Crystal & Symmetry & Case & Theory & Result & experiment \\
\hline
Lu3As2Se & Immm & - & r²SCAN & volume 22.6 Å³ per atom & - \\
Ba$_4$CuGaN$_4$ & Cmmm, #65 & - & optB86b-vdW & volume 21.8 Å³ per atom & - \\
LiMgAlO3 & Imm2 & temperature: 300, grain: 20 & HSE & lattice thermal conductivity along c at 300 K by the Boltzmann equation in HSE06 15.87 W/(m K) & - \\
HgBe4Te5 & I-4 & (120) surface & r²SCAN & surface energy 0.35 J/m² & - \\
Ag$_3$Mg$_2$AuGe$_2$Te$_8$ & P$\bar{4}$, #81 & - & r2SCAN+rVV10 & formation energy -0.27 eV per atom & - \\
Mg$_2$SiO$_4$ (110) & Fd$\bar{3}$m, #227 & - & r²SCAN & surface energy 1.94 J/m² & - \\
Ti$_2$TaFe$_2$NiAs$_3$ & I$\bar{4}$m2, #119 & - & HSE & calculated band gap 1.33 eV & - \\
BiInTe (001) & Pnma, #62 & - & r2SCAN+rVV10 & surface energy 0.40 J/m² & - \\
D022 TiAl$_3$ (101) & - & - & r²SCAN & work function 4.38 eV & - \\
SrTa$_2$N$_4$ & Pnma, #62 & - & HSE & calculated band gap 1.86 eV & - \\
PbPt$_6$O$_8$ & Pm$\bar{3}$, #200 & - & r²SCAN & net magnetic moment 0.00 μB per atom & - \\
Pt$_2$HfO$_6$ & Pmn2$_1$, #31 & - & r²SCAN & formation energy -1.66 eV per atom & - \\
CsCaInS$_3$ & Cmcm, #63 & gap: G0W0, wavelength: 193, period: 100, width: 30, height: 150 & Meep, on r2SCAN with the gap of G0W0 from r2SCAN & wire-grid extinction ratio at 193 nm 40.9 dB; wire-grid transmittance at 193 nm 17 % & - \\
TeO2 & Pbca & - & HSE06+D3 & calculated band gap 3.42 eV & optical gap = 3.7 eV (optical absorption) \\
Al & P63/mmc & - & r²SCAN & width of the hyperbolic range of photon energy 0.00 eV; chroma C* 1; lightness L* 96; redness a* 0.00; yellowness b* 1; least plasma energy over polarisations 10.26 eV & - \\
TiReO4 & P2/c & (110) surface & r2SCAN+rVV10 & surface energy 1.48 J/m² & - \\
BeSiN$_2$ & P$\bar{4}$m2, #115 & - & HSE & formation energy -1.30 eV per atom & - \\
CoScTe & F$\bar{4}$3m, #216 & compare: mixture & LDA & volume in LDA 17.25 Å³ per atom; formation energy in LDA -0.929 eV per atom & - \\
L12 LuAl$_3$ & - & - & r²SCAN & density 5.89 g/cm³; energy above competing phases -35 meV/atom; cohesive energy 4.22 eV/atom; states at Fermi level 0.30 per eV per atom & - \\
Co$_3$Ni$_2$Pt & Cmmm, #65 & - & r²SCAN & formation energy -0.06 eV per atom & - \\
zinc-blende Ge$_{0.5}$Si$_{0.5}$ & - & - & perturbation theory for phonon-assisted absorption (PBEsol, moved to HSE06's band edges) & phonon-assisted absorption coefficient 0.2 eV above the gap at 10 K 22.2 per cm; phonon-assisted absorption coefficient just above the gap 57.2 per cm & - \\
CeS & Fm-3m & - & r²SCAN & volume 24.5 Å³ per atom & volume = 24.11 Å³/atom (diffraction) \\
HgIn2Se2 & P-6m2 & - & HSE & calculated band gap 1.28 eV & - \\
Ba4Y3AgAl4O15 & P3m1 & pair: Ba Y & a learned potential & cost of the cheapest exchange of two atoms by a learned potential, in cells that it relaxed and DFT didn't 1.79 eV; height of the lowest other order in the smallest cells, or in any if it lies clearly below the crystal, by a learned potential, in cells that it relaxed and DFT didn't 32 meV per atom & - \\
VO & C2/m, #12 & - & r2SCAN+U & largest atomic moment 1.82 μB; magnetisation 0.00 T; size of the spin polarisation at Fermi level 0.00 %; lead of parallel spins over the best other order -287 meV per magnetic atom & - \\
Si$_4$As$_2$O$_{11}$ & P1, #1 & - & r²SCAN & shear modulus 18 GPa; Young's modulus 42 GPa & - \\
Ca$_{12}$N & P$\bar{3}$m1, #164 & - & GGA-PBEsol & formation energy -0.17 eV per atom & - \\
Ti$_2$V$_2$O$_9$ & C2/c, #15 & - & r²SCAN & density 4.21 g/cm³; energy above competing phases 46 meV/atom; cohesive energy 6.24 eV/atom & - \\
ordered Mg$_{0.25}$Zn$_{0.75}$ & Pm$\bar{3}$m, #221 & - & r²SCAN & spin polarisation of the current, negative for the minority spin 0.00 %; lowest plasma frequency of any direction 9.84 eV; highest plasma frequency of any direction 9.84 eV; resistivity times mean free path 7.3 10⁻¹⁶ Ω m²; resistivity times mean free path, along the best axis 7.3 10⁻¹⁶ Ω m²; resistivity times mean free path, along the worst axis 7.3 10⁻¹⁶ Ω m² & - \\
ScGaAl2 & P4/mmm & (101) surface & r²SCAN & work function 4.06 eV & - \\
Mo$_3$Te$_2$Se$_4$ & C2/c, #15 & temperature: 300 & r2SCAN+rVV10 & lattice thermal conductivity along c at 300 K by the Boltzmann equation in r2SCAN 2.02 W/(m K) & - \\
TlP (001) & P2$_1$2$_1$2$_1$, #19 & - & r²SCAN & ionization potential 3.84 eV & - \\